TiSn2Pt2Se10 [C2/m, No. 12], P = 6 GPa | r2SCAN+D3(BJ) | longest distance from Ti to its first shell of neighbours: 2.554 Å | change in volume: -11.94 %
ceria (CeO2) [Fm-3m, No. 225] | r²SCAN | volume: 13 Å³ per atom [observed: volume = 13.20 Å³/atom (diffraction)]
TaMoN2 [P-3m1] | GGA-PBEsol | density of states within about 0.4 eV of the Fermi level: 0.366 states/eV per atom
TmMn2Ge2 [I4/mmm, No. 139], (110) biaxial strain, ε = -1.5% | GGA-PBEsol | net magnetic moment: 1.1 μB per atom
AgCd2GaSe4 [Cm], +1% biaxial strain in the (010) plane | r2SCANh | calculated band gap: 0.6 eV [observed: unstrained AgCd2GaSe4 (phase not stated): band gap = 1.74 eV (77 K, approximate value)]
Cd2Pb3Sn3S8 [Pmm2, No. 25], [100] axis strained uniaxially by +1.5% | r²SCAN | lattice constant a: 4.147 Å | lattice constant b: 11.59 Å | lattice constant c: 8.169 Å | density: 6.172 g/cm³ | mean distance to the nearest neighbour: 2.816 Å | shortest distance from Sn to its first shell of neighbours: 2.790 Å
SnH3Br [Cmc2_1, No. 36] | MACE-MPA-0+D3(BJ) (machine-learned potential) (remark: doubtful: it relaxed to a cell whose proportions differ from the given one's by over 8%; without LO-TO splitting) | highest zone-center phonon frequency: 1985 cm⁻¹
C16 Al2Cu, (100) in-plane biaxial strain of +2.4%, no out-of-plane cell relaxation | GGA-PBEsol | density of states within about 0.2 eV of the Fermi level: 0.357 states/eV per atom | energy relative to the unstrained cell: 12.60 meV/atom | mean in-plane stress, positive in tension: 5.401 GPa
Cu4GeTe5 [R-3m, No. 166] | GGA-PBEsol | formation energy: 0.0 eV per atom
TiTaNiCu2 [P4/nmm], -2.4% biaxial strain in the (110) plane | r²SCAN | density of states within about 0.2 eV of the Fermi level: 0.517 states/eV per atom | energy relative to the unstrained cell: 18.52 meV/atom | mean in-plane stress, positive in tension: -8.712 GPa
TiSi3NbC5 [P3m1, No. 156], [0001] axis strained uniaxially by -1% | GAM | density of states within about 0.2 eV of the Fermi level: 0.307 states/eV per atom | energy relative to the unstrained cell: 1.404 meV/atom | uniaxial stress, positive in tension: -3.371 GPa
MoO3 [P-42_1m, No. 113] | r²SCAN | volume: 14 Å³ per atom [observed: MoO3 (Pnma): volume = 12.69 Å³/atom (diffraction)]
NiCuCl6 [R-3, No. 148] | GGA-PBEsol | formation energy: -0.4 eV per atom
Y6ScGaN8 [P2/m, No. 10] | SevenNet-l3i5 (machine-learned potential) | formation energy: -1.5 eV per atom
Ta5Mn [Cmmm], -4.5% biaxial strain in the (001) plane | SCAN+rVV10 | density of states within about 0.2 eV of the Fermi level: 0.931 states/eV per atom
RbMg4As3 [P4/mmm, No. 123] | HSE | formation energy: -0.8 eV per atom
Hf2Zr2CN3 [P3m1] | r²SCAN | calculated band gap: 0.0 eV
IrCo3Ni3 [R3m] | SevenNet-0 (machine-learned potential) | formation energy: 0.1 eV per atom
MnNbO3 [R-3c, No. 167], AFM stacking of FM (0001) layers | GGA-PBEsol | volume: 11 Å³ per atom
Sc2MnCdC [P4/mmm, No. 123] | DFT-LDA | density of states within about 0.4 eV of the Fermi level: 0.689 states/eV per atom | largest spin moment on one atom: 2.067 μB
Y2HfTiZn12 [P-6m2] | GGA-PBEsol | volume: 16 Å³ per atom
T′-phase La2CuO4, +3.6% [001]/[110] shear strain | GGA-PBEsol | reflectance at 589 nm: 9.854 % | refractive index at 589 nm: 1.873 | extinction coefficient at 589 nm: 0.237 | refractive index at 193 nm: 2.338 | extinction coefficient at 193 nm: 1.168
CeCoSb2 [P4/nmm, No. 129] | MS1 | net magnetic moment: 0.4 μB per atom
Co7Pd [P-6m2], +1% biaxial strain in the (10-10) plane, other dimensions held | GGA-PBEsol | net magnetic moment: 1.5 μB per atom